Calculated properties

HSE06 run on beta-tungsten oxide (W10O29) (remark: doubtful: the cell isn't fully relaxed) finished: cell volume per atom = 13.7 Å3/atom; vs experiment: volume = 13.67 Å³/atom (diffraction)
SevenNet-l3i5 (machine-learned potential) run on Ba3HfMn2O9 (P3m1, no. 156) finished: cell volume per atom = 13.4 Å3/atom
LDA run on Ca5PdCd4 (P4/mmm, no. 123) (remark: doubtful: the k-mesh, or the interpolation on it, may be too coarse) finished: density of states N(E) averaged over approximately EF ± 0.2 eV = 0.661 states/eV per atom
HSE12s run on SrIn (P63/mmc) finished: K0 = 21 GPa